Computed values

* hexagonal ordered NbSe₀.₅S₀.₅ (space group #187): r2SCAN+D3(BJ)-ATM formation energy -0.93 eV per atom
* orthorhombic NbMo₃S₈ (space group #44), -2.4% uniaxial strain parallel to [100]: PBE+D3(BJ) lattice constant a 3.113 Å, lattice constant b 23.89 Å, lattice constant c 5.557 Å, density 5.121 g/cm³, mean distance to the nearest neighbour 2.399 Å, shortest distance from Nb to its first shell of neighbours 2.423 Å
* trigonal ZrPt₂Se₆ (space group #164): r2SCAN+rVV10 calculated band gap 0.00 eV
* orthorhombic TaTi₃Si₄ (space group #47), -3% uniaxial strain parallel to [001]: PBEsol density of states within about 0.2 eV of the Fermi level 0.615 states/eV per atom, energy relative to the unstrained cell 6.423 meV/atom, uniaxial stress, positive in tension -4.525 GPa
* tetragonal NiPdGe (space group #129): r2SCAN density of states within about 0.2 eV of the Fermi level 0.165 states/eV per atom
* hexagonal Eu₂AgCuSb₂ (space group #187): SCAN largest spin moment on one atom 6.627 μB
* Cu3TaTe4 (space group P-43m): PET-OMAD-S (machine-learned potential) longitudinal speed of sound in a polycrystal 2.814 km/s, transverse speed of sound in a polycrystal 1.608 km/s, elastic Debye temperature 181.3 K
* rhombohedral Cd₂TiSnO₆ (space group #146), under biaxial strain of +2% in the (0001) plane: PET-OMAD-S (machine-learned potential) volume 12.6 Å³ per atom
* tetragonal LaCuGa₃ (space group #119): PET-MAD-S 1.6 (machine-learned potential) formation energy -0.57 eV per atom
* zinc-blende ZnS (space group F-43m), +2% biaxial strain in the (111) plane, other dimensions held: PBE static dielectric constant 10.1; vs observed: unstrained ZnS (zincblende, F-43m): static permittivity = 8.1
* KClF2 (space group R-3m): PET-MAD-S 1.6 (machine-learned potential) shear modulus (Hill average) 8.45 GPa, Young's modulus (Hill average) 23.01 GPa, elastic constant C11 30.14 GPa, elastic constant C12 23.14 GPa, elastic constant C13 20.31 GPa, elastic constant C33 77.03 GPa
* alpha-tantalum hemicarbide (space group #164): LDA density of states within about 0.2 eV of the Fermi level 0.243 states/eV per atom
* Co3Cu7Sb3 (space group P63): PBE volume 13.9 Å³ per atom
* orthorhombic ordered PbS₀.₆Se₀.₄ (space group #44): PBE lattice constant a 4.302 Å, lattice constant b 21.54 Å, lattice constant c 6.110 Å, density 7.568 g/cm³, mean distance to the nearest neighbour 2.980 Å
* tetragonal copper gallium sulfide (space group #123), -0.8% uniaxial strain parallel to [001]: PBE+D3(BJ) density of states within about 0.2 eV of the Fermi level 0.370 states/eV per atom, mean Fermi velocity 7.027 10⁵ m/s, energy relative to the unstrained cell 0.557 meV/atom, uniaxial stress, positive in tension -1.622 GPa
* hexagonal LaCdGa (space group #187): rSCAN density of states within about 0.2 eV of the Fermi level 0.765 states/eV per atom, mean Fermi velocity 4.018 10⁵ m/s
* monoclinic ordered Mg₀.₂Zn₀.₈O (space group #8), under biaxial strain of -3.6% in the (100) plane: LDA (remark: doubtful: the differences between the cells may be largely numerical noise or rounding) hole mass (harmonic mean over directions) 0.536 m_e
* cubic cerium monoxide (space group #225), -1.5% biaxial (111) strain at constant perpendicular cell length: PBEsol (remark: without LO-TO splitting) highest zone-center phonon 399 cm⁻¹
* rhombohedral ordered Hg₀.₂Cd₀.₈S (space group #160): r2SCAN+rVV10 (remark: doubtful: it includes the strain energy of another functional's geometry) formation energy -0.69 eV per atom
* monoclinic ordered Mg₀.₅Zn₀.₅O (space group #12), +1% uniaxial strain parallel to [001]: MACE-MPA-0 (machine-learned potential) energy relative to the unstrained cell 0.692 meV/atom, uniaxial stress, positive in tension 2.222 GPa
* ZrMoN2 (space group P-3m1): PBEsol density of states within about 0.2 eV of the Fermi level 0.312 states/eV per atom, mean Fermi velocity 3.636 10⁵ m/s
* gamma-copper(I) bromide (space group #216): PBEsol density 5.456 g/cm³, mean distance to the nearest neighbour 2.420 Å, lattice constant a 5.590 Å, shortest distance from Cu to another atom 2.420 Å; vs observed: density = 5.05 g/cm³, a = 5.69 Å (γ, 298 K)
* GaInBN3 (space group P3m1): rev-vdW-DF2 density 5.391 g/cm³, mean distance to the nearest neighbour 1.930 Å, lattice constant a 2.907 Å, lattice constant c 19.98 Å, mean distance from the In site to its 3 nearest neighbours 2.300 Å
* rhombohedral ordered CdS₀.₅Se₀.₅ (space group #160), under biaxial strain of +3% in the (0001) plane: PBEsol volume 27.1 Å³ per atom
* AuI (space group Cmcm): r2SCAN volume 28.9 Å³ per atom; vs observed: AuI (P42/ncm): volume = 32.48 Å³/atom (diffraction)
* rhombohedral Mo₆PbS₈ (space group #148), +3% biaxial (0001) strain at constant perpendicular cell length: LDA calculated band gap 0.00 eV
* ordered GaTe₀.₅Se₀.₅, ultrathin sheet, uniaxial strain εxx = +4.5%, x ∥ shortest lattice vector: PBE energy relative to the unstrained cell 10.88 meV/atom, uniaxial stress, positive in tension 2.239 N/m
* orthorhombic NaZnHF₂ (space group #47), at 5 gigapascals: GW (G₀W₀@PBE) calculated band gap 5.38 eV
* monoclinic Ag₃CuNi₂Sn₂ (space group #6): r2SCAN lattice constant a 5.152 Å, lattice constant b 4.442 Å, lattice constant c 5.573 Å, density 9.664 g/cm³, mean distance to the nearest neighbour 2.669 Å, β of the conventional cell 91.64 °
* vanadium dioxide(R), under biaxial strain of -2.4% in the (001) plane: PBE strain normal to the (001) plane 1.804 %
* hexagonal In₂GaAlS₆ (space group #187), at 2 gigapascals: LAK electron effective mass 0.22 electron masses
* rhombohedral In₃GaAlAs₅ (space group #160): MACE-MPA-0+D3(BJ) (machine-learned potential) (remark: without LO-TO splitting) highest zone-center phonon 347 cm⁻¹